When orthorhombic Ta5Pt (#65) is calculated with HSE06 hybrid DFT, the average volume per atom is 17.4 Å³ per atom. When Be2Zn3CdTe6 (P1) is calculated with SevenNet-0 (machine-learned potential), the VRH shear modulus G is 14.90 GPa, the Young's modulus (Voigt–Reuss–Hill average) is 40.31 GPa, the maximum zone-centre vibrational frequency of the computational cell is 423.9 1/cm, the mixing enthalpy with respect to Cc BeCd2Te3 and Cc BeZn2Te3 is 2.749 meV per atom, the ν_VRH is 0.353 and the longitudinal wave velocity of the polycrystalline aggregate is 3.487 km s⁻¹. When rhombohedral HfGe2Si3N8 (#166) is calculated with DFT (PBEsol) (remark: doubtful), the direction-averaged optical dielectric constant is 6.904, the κ_l,avg (300 K) is 12.80 W m⁻¹ K⁻¹, the κ_L perpendicular to c at 300 K is 12.10 W m⁻¹ K⁻¹ and the zero-frequency electronic refractive index (directional average) is 2.628. When orthorhombic AgGeNO (#26) is calculated with MACE-MPA-0 (machine-learned potential), the VRH shear modulus G is 35.57 GPa, the Young's modulus (Voigt–Reuss–Hill average) is 90.80 GPa, the maximum zone-centre vibrational frequency of the computational cell is 785.4 1/cm, the ν_VRH is 0.276, the longitudinal wave velocity of the polycrystalline aggregate is 4.552 km s⁻¹ and the transverse sound velocity v_t of the polycrystalline aggregate is 2.531 km s⁻¹. We ran PET-OMat-S (machine-learned potential) on Co2ZrGe2 (I4/mmm) and found that its average volume per atom is 14.7 Å³ per atom. When cubic CrGe (#198) ((001) biaxial strain, ε = +1%) is calculated with PBEsol+DMFT, the largest persistent d-electron local moment in the paramagnet is 1.387 Bohr magnetons, the largest unscreened (instantaneous) d-shell local moment is 2.451 Bohr magnetons and the ratio of the quasiparticle effective mass to the band mass is 2.765. When orthorhombic Y2ScInN4 (#47) is calculated with HSE06 hybrid DFT, the computed smallest direct gap is 1.768 eV. We ran DFT (PBEsol) on cubic Mg2Ag6B (#225) (same cell size and shape as Mg2Pt6B) and found that its electron-phonon coupling parameter is 0.376 and its electron mean free path λ (300 K) is 11.05 nm. When Cs2RbTlPd2S4 (Cm) is calculated with PET-OMAD-S+D3(BJ) (machine-learned potential), the average volume per atom is 25.0 Å³ per atom. We ran PET-OMAD-S (machine-learned potential) on tetragonal Au5AgZn (#123) and found that its ΔH_f is -0.06 eV per atom. We ran HSE06 hybrid DFT on BaHfSe3 (R-3c) and found that its ΔH_f is -1.81 eV per atom. We ran r2SCAN meta-GGA on hexagonal ZrAuAl (#194) (-3% uniaxial deformation along [11-20]) and found that its lowest optical phonon frequency at Γ (imaginary shown as negative) is -124.1 1/cm. We ran PET-MAD-S 1.6 (machine-learned potential) on cubic NaSrSb (#216) and found that its lowest optical phonon frequency at Γ (imaginary shown as negative) is 129.2 1/cm, its κ_l,avg (300 K) is 3.200 W m⁻¹ K⁻¹ and its isotropic average of the lattice thermal conductivity tensor at 300 K in the absence of isotopic disorder is 3.208 W m⁻¹ K⁻¹. We ran SCAN+rVV10 on rhombohedral PtTe (#166) and found that its average volume per atom is 22.4 Å³ per atom. Experimentally, PtTe (R-3m) has a volume of 22.65 Å³/atom (diffraction). When half-Heusler TiPtGe ((110) biaxial strain, ε = -3%) is calculated with r2SCAN meta-GGA, the energy difference ΔE with respect to the unstrained lattice is 31.07 meV per atom and the mean in-plane stress (negative in compression) is -9.977 GPa. We ran DFT (PBEsol) on cubic Rb4ClBr3 (#221) and found that its elastic stiffness constant C44 is 4.23 GPa, its ν_VRH is 0.285, its longitudinal wave velocity of the polycrystalline aggregate is 2.704 km s⁻¹, its transverse sound velocity v_t of the polycrystalline aggregate is 1.483 km s⁻¹ and its Debye temperature (elastic) is 145.2 K.